double perovskite Ca$_2$MnO$_6$Re / r²SCAN / site magnetic moment (max.): 3.86 μ_B / spontaneous magnetization: 0.00 T / energy gain of the FM state over the most stable alternative spin configuration: -23 meV per magnetic atom; vs measured: ordered moment 4.35 μB (for Mn, at 2 K, by neutron diffraction, on a powder)